Task: estimate the r2SCAN+D3(BJ) result for wurtzite LiBr (space group P63mc).
Answer: volume 24.3 Å³ per atom
Experiment gives LiBr (Fm-3m) a volume of 20.81 Å³/atom (diffraction).

Task: estimate the PET-OMat-S (machine-learned potential) result for Ta2EuO6 (space group #123) (-2.4% (001) biaxial strain).
Answer: volume 13.6 Å³ per atom
As measured, unstrained Ta2EuO6 (Pmmm) has a volume of 13.02 Å³/atom (diffraction).

Task: estimate the PET-MAD-S 1.6 (machine-learned potential) result for NiAs-type SnCu (space group P63/mmc) (+0.5% uniaxial strain along [0001]).
Answer: volume 18.7 Å³ per atom
As measured, unstrained SnCu (P63/mmc) has a volume of 19.33 Å³/atom (diffraction).

Q: What does PBE give for TiTaNbMo3 (space group Cmm2) (+2.25% shear strain between [001] and [010])?
A: The calculated band gap is 0.00 eV.

Task: estimate the PBE result for LuRe2SiC (space group Cmcm).
Answer: density 12.65 g/cm³, mean distance to the nearest neighbour 2.197 Å, lattice constant a 3.902 Å, lattice constant b 10.91 Å, lattice constant c 7.242 Å and mean distance from the Lu site to its 17 nearest neighbours 3.144 Å

Task: estimate the B3LYP result for ordered PbS0.5Te0.5 (space group #166).
Answer: calculated smallest direct gap 1.391 eV

Task: estimate the LAK result for TaTe4 (space group P4/mcc) (remark: doubtful: it includes the strain energy of another functional's geometry).
Answer: energy of formation -0.16 eV per atom

Q: What does PET-OMAD-S (machine-learned potential) give for TaNb4C5 (space group R-3m)?
A: The bulk modulus is 275 GPa.

Task: estimate the PBEsol result for Sn8NiCo (space group #21).
Answer: density 8.086 g/cm³, mean distance to the nearest neighbour 2.667 Å, lattice constant a 6.242 Å, lattice constant b 11.49 Å, lattice constant c 6.112 Å and mean distance from the Ni site to its 8 nearest neighbours 2.695 Å

Task: estimate the HSE06@PBE result for an atomically thin sheet of ordered GeSe0.5Te0.5 (under an in-plane biaxial strain of +0.5%).
Answer: electron affinity 3.39 eV

Q: What does PBE give for MoTa (space group #65) (+1.6% biaxial strain parallel to (001), zero out-of-plane strain)?
A: The density of states within about 0.2 eV of the Fermi level is 0.759 states/eV per atom, the mean Fermi velocity is 6.288 10⁵ m/s, the energy relative to the unstrained cell is 12.60 meV/atom and the mean in-plane stress, positive in tension is 7.132 GPa.

Q: What does r²SCAN give for TaP (space group P-6m2) (on the lattice of MoP)?
A: The lowest optical phonon at the zone centre (negative if imaginary) is 405.3 cm⁻¹.

Q: What does PBEsol give for InAl2As3 (space group P3m1)?
A: The transverse speed of sound in a polycrystal is 2.785 km/s and the elastic Debye temperature is 317.6 K.

Q: What does PBE give for Cs2HF (space group #166)?
A: The calculated band gap is 3.20 eV.

Task: estimate the PBE result for AlLiTe2 (space group #160).
Answer: energy of formation -0.62 eV per atom

Task: estimate the PBE result for SnZr2Ba3O9 (space group #65).
Answer: energy of formation -2.93 eV per atom

Q: What does r²SCAN give for CoFeSi4 (space group #166)?
A: The density of states within about 0.4 eV of the Fermi level is 0.532 states/eV per atom.

Task: estimate the LDA result for Co (space group #225) (magnetic moments reversed on every other (001) plane).
Answer: calculated band gap 0.00 eV
Experiment gives Co (A1, Fm-3m) a band gap of 0 eV (metallic, no gap).

Q: What does r²SCAN give for brannerite-type V2ZnO6 (-1.6% (001) biaxial strain)?
A: The calculated band gap is 2.56 eV.
When unstrained V2ZnO6 (C2/m) is measured, the band gap is 2.09 eV (powder, diffuse reflectance).

Q: What does rev-vdW-DF2 give for TaPb2ScO6 (space group #38) (+2% biaxial strain parallel to (001), zero out-of-plane strain)?
A: The calculated smallest direct gap is 2.978 eV.

Q: What does r²SCAN give for PtSi4 (space group #125) (-4.5% uniaxial strain parallel to [100]) (remark: doubtful: the k-mesh, or the interpolation on it, may be too coarse)?
A: The density of states within about 0.2 eV of the Fermi level is 0.278 states/eV per atom.

Task: estimate the HSEsol result for InAlO3 (space group #194).
Answer: calculated smallest direct gap 4.000 eV

Task: estimate the PBEsol result for CuTi (space group #38) (-3% uniaxial strain parallel to [100]).
Answer: calculated band gap 0.00 eV

Q: What does PET-MAD-S 1.6 (machine-learned potential) give for RbTe2Se6 (space group #166)?
A: The lowest optical phonon at the zone centre (negative if imaginary) is -59.16 cm⁻¹.

Task: estimate the PET-OMAD-S (machine-learned potential) result for NiSe (space group #131).
Answer: volume 17.9 Å³ per atom
When NiSe (P63/mmc) is measured, the volume is 15.55 Å³/atom (diffraction).

Q: What does WC give for ScLaO3 (space group #140)?
A: The calculated band gap is 3.23 eV.
Experiment gives ScLaO3 (Pnma) a band gap of 6.0 eV (onset of optical conductivity).

Task: estimate the r²SCAN result for Cd3SnTe4 (space group I4/mmm).
Answer: density 6.922 g/cm³, mean distance to the nearest neighbour 3.053 Å, lattice constant a 6.152 Å and lattice constant c 24.50 Å

Task: estimate the PBEsol result for In2AlAsSb2 (space group P3m1) (at 4 GPa) (remark: without LO-TO splitting).
Answer: top optical phonon 368 cm⁻¹

Q: What does PBEsol give for ordered Mg0.2Hg0.8S (space group #119)?
A: The bulk modulus is 59 GPa.

Task: estimate the r2SCAN+D3(BJ) result for WMoS2Se2 (space group P-3m1) (+1% uniaxial strain along [1-100], other dimensions held) (remark: doubtful).
Answer: mean electron mass 0.72 electron masses

Q: What does MS2 give for Ba3Mg2Ta3Sb10 (space group Amm2) (remark: doubtful: it includes the strain energy of another functional's geometry)?
A: The energy of formation is -0.12 eV per atom.

Q: What does r²SCAN give for VCrBiO6 (space group #102)?
A: The largest spin moment on one atom is 2.780 μB.